NbBiO4 (Cmc2_1, no. 36), [100] axis strained by +2%, remaining dimensions unchanged by DFT-r2SCAN => calculated E_gap 2.70 eV; vs measured: unstrained NbBiO4 (phase not stated): band gap 3.5 eV
beta-TeO2, -4.5% (001) biaxial strain by RS-DDH => calculated Eg^dir 3.663 eV; vs measured: unstrained TeO2 (Pbca): optical gap 3.7 eV (optical absorption)
Zn3Mg2S5 (Imm2, no. 44), ε_[010] = -0.5%, uniaxial by DFT-HSE06 => maximum first-shell bond length around sulfur 2.442 Å, average lateral strain 0.159 %
Ni7PtGe4 (P-3m1, no. 164) by SevenNet-0 (machine-learned potential) => lowest zone-center optical phonon frequency (negative if imaginary) 32.10 cm^-1
Zn5Cd2Se7 (R3m, no. 160) by MACE-MPA-0 (machine-learned potential) => average volume per atom 25.5 Å³/atom
GaCr6Ge (Pm-3, no. 200), +2.4% (001) biaxial strain by DFT-r2SCAN => ρ 7.798 g/cm³, distance from germanium to the closest atom in its first coordination shell 2.532 Å, maximum first-shell bond length around germanium 2.586 Å, strain component in the direction normal to (001) -1.495 %
AgNiI4 (C2), +3% shear strain between [010] and [100] by DFT-HSE06 => maximum local spin moment 1.522 Bohr magnetons
Sc6O (P-31m, no. 162) by DFT-HSE06 (remark: doubtful: it includes the strain energy of another functional's geometry) => formation energy from the elements -0.88 eV/atom
Cu2La2O5 (Pbam, no. 55) by WC => density of electronic states g(E) within roughly 0.4 eV on either side of the Fermi level 0.246 states/eV per atom
R-phase TiNi (P-3, no. 147), -2% (0001) biaxial strain by PET-OMAD-S (machine-learned potential) => average volume per atom 12.9 Å³/atom; vs measured: unstrained TiNi (P-3): volume 13.66 Å³/atom (diffraction)
Ti8C2N3 (C2/m, no. 12) by DFT-r2SCAN => distance from nitrogen to the closest atom in its first coordination shell 2.077 Å, maximum first-shell bond length around nitrogen 2.110 Å
MoSnPtSe6 (P3m1, no. 156) by PBEsol+DMFT => maximum PM-phase persistent d-shell moment 0.578 Bohr magnetons, highest instantaneous on-site magnetic moment of the d electrons 1.983 Bohr magnetons, m*/m_band 1.469
Y2SrBaO5 (P-1, no. 2), +1.5% (001) biaxial strain by optB88-vdW => calculated Eg^dir 3.321 eV
Al2B2P3As (P3m1, no. 156) by r2SCAN+SOC => calculated E_gap 0.24 eV
C6H6IP (P2_1/m, no. 11), ε_[010] = -2.4%, uniaxial by r2SCAN+D3(BJ) => calculated Eg^dir 3.056 eV
Au7Co3 (C2/m, no. 12) by DFT-PBEsol => density of electronic states g(E) within roughly 0.2 eV on either side of the Fermi level 1.181 states/eV per atom, DOS spin polarization near EF -76.28 %, maximum local spin moment 1.839 Bohr magnetons
MgGeF6 (P-31c) by DFT-PBEsol => average volume per atom 11.6 Å³/atom
MnLiRb2H6 (P-3m1, no. 164) by DFT-PBEsol => average volume per atom 14.4 Å³/atom
Pb3SnCo8Mn4 (Pm-3m, no. 221), ε_[001] = -0.8%, uniaxial by DFT-r2SCAN => density of electronic states g(E) within roughly 0.4 eV on either side of the Fermi level 0.588 states/eV per atom, DOS spin polarization near EF -9.39 %, maximum local spin moment 3.581 Bohr magnetons
ScZn2AgSe4 (Pm, no. 6) by vdW-DF-C09 => average volume per atom 24.9 Å³/atom
rambergite (MnS), under 1 GPa by DFT-PBEsol (remark: not the ground state) => net magnetic moment μ 2.42 μB/atom
InAuCoPd (Pmmm, no. 47) by DFT-PBEsol => density of electronic states g(E) within roughly 0.2 eV on either side of the Fermi level 1.036 states/eV per atom, avg. Fermi velocity vF 1.874 10⁵ m/s, DOS spin polarization near EF -78.50 %, Voigt–Reuss–Hill shear modulus 54.63 GPa, Young's modulus (Voigt–Reuss–Hill average) 147.5 GPa, maximum local spin moment 1.163 Bohr magnetons
Ag3PS4 (I-42m, no. 121) by optB88-vdW (remark: doubtful: it includes the strain energy of another functional's geometry) => formation energy from the elements -0.26 eV/atom
ZnAg2Ti2F14 (C2/m, no. 12) by DFT-PBEsol => formation energy from the elements -2.48 eV/atom
IrRhMnHf (P-42m, no. 111) by DFT-PBEsol => ρ 14.35 g/cm³, mean nearest-neighbour (NN) spacing 2.690 Å, lattice constant a 6.364 Å, c 6.039 Å, mean bond length between the Ir site and its 14 nearest neighbours 2.889 Å
Al4Ta3 (Immm, no. 71) by DFT-r2SCAN => formation energy from the elements -0.22 eV/atom
Cu2K4AsSb (Amm2, no. 38) by DFT-HSE06 => average volume per atom 30.9 Å³/atom
Pd2Nb3 (I4/mmm, no. 139) by PBEsol+SOC => average volume per atom 16.1 Å³/atom
Co3Sr2O5 (Cmmm, no. 65) by PET-OMat-S (machine-learned potential) => Voigt–Reuss–Hill shear modulus 39.96 GPa, Young's modulus (Voigt–Reuss–Hill average) 104.8 GPa, polycrystalline Poisson's ratio ν (Hill average) 0.311, vL (polycrystal) 5.342 km/s, polycrystalline transverse sound velocity 2.797 km/s, θD from the mean sound velocity 386.1 K
AlZn2LiSe4 (I-4, no. 82) by DFT-PBEsol => elastic tensor component C33 73.24 GPa, elastic tensor component C44 29.91 GPa, polycrystalline Poisson's ratio ν (Hill average) 0.310, vL (polycrystal) 4.321 km/s, polycrystalline transverse sound velocity 2.268 km/s, θD from the mean sound velocity 267.8 K
Sc2STe2 (R-3m), +0.8% biaxial strain in the (0001) plane by DFT-HSE06 => calculated Eg^dir 1.638 eV
C38H52N2Se2 (P-1, no. 2) by r2SCAN+D3(BJ) (remark: doubtful: the cell isn't fully relaxed) => formation energy from the elements -0.12 eV/atom